Computed values

Calculations on monoclinic Ag1 Sb1 Te1 [C2/c, #15] with PET-OMat-S (machine-learned potential) yield a V/N of 29.6 Å^3/atom. Measurements on TiO2 (Pbca) find a volume of 10.72 Å³/atom (diffraction). Calculations on brookite (TiO₂) with r2SCAN yield a V/N of 10.7 Å^3/atom. With r2SCAN+rVV10, we obtain for PtPdS4 [P21/c] a V/N of 19.6 Å^3/atom. Calculations on LaPdZnGe2 [I-4m2] (-1% biaxial strain in the (110) plane) with BEEF-vdW yield a V/N of 19.8 Å^3/atom. Calculations on hexagonal P1 Rb1 Zn1 [P6₃/mmc, #194] with LDA yield a V/N of 24.4 Å^3/atom. With SevenNet-l3i5 (machine-learned potential), we obtain for orthorhombic Si2 Ta1 Ti3 [Cmmm, #65] a V/N of 15.6 Å^3/atom. In experiments on unstrained Ag1 Au1 Cl4 (C2/c), the volume is 24.88 Å³/atom (diffraction). With PET-OMAD-S+D3(BJ) (machine-learned potential), we obtain for monoclinic Ag1 Au1 Cl4 [C2/c, #15] ((001) plane strained biaxially by +1%) a V/N of 22.4 Å^3/atom. When unstrained SiO2 (P3121) is measured, the volume is 12.58 Å³/atom (diffraction). With mBEEF, we obtain for beta-cristobalite SiO₂ [I4̄2d, #122] (uniaxially strained by +2% along [100]) a V/N of 15.6 Å^3/atom. When SiC (R3m) at ambient pressure is measured, the volume is 10.35 Å³/atom (diffraction). Calculations on SiC [Imm2] (at 4 GPa) with SCAN0 yield a V/N of 10.9 Å^3/atom. Calculations on orthorhombic Ge5 Si2 Sn1 [Cmm2, #35] ((001) plane strained biaxially by +1.5%) with HSE06 yield a V/N of 24.0 Å^3/atom. With LDA, we obtain for rhombohedral Cl3 Si1 [R3̄, #148] (P = 2 GPa) a V/N of 22.1 Å^3/atom. With PET-OMat-S (machine-learned potential), we obtain for trigonal La1 O3 Y1 [P3̄m1, #164] (P = 2.5 GPa) a V/N of 14.9 Å^3/atom. With MACE-MPA-0 (machine-learned potential), we obtain for TiTaZn4 [P4/mmm] a V/N of 15.0 Å^3/atom. With r2SCAN+rVV10, we obtain for tetragonal Al4 Pd5 Zn1 [P4/mmm, #123] a V/N of 14.0 Å^3/atom. Calculations on orthorhombic Ag1 Cu4 Li5 [Cmmm, #65] with r2SCAN yield a V/N of 13.7 Å^3/atom. In the lab, Bi2 Te3 (R-3m) shows a volume of 33.87 Å³/atom (diffraction). With r2SCAN+D3(BJ), we obtain for orthorhombic Bi2 Te3 [Pnma, #62] a V/N of 35.1 Å^3/atom.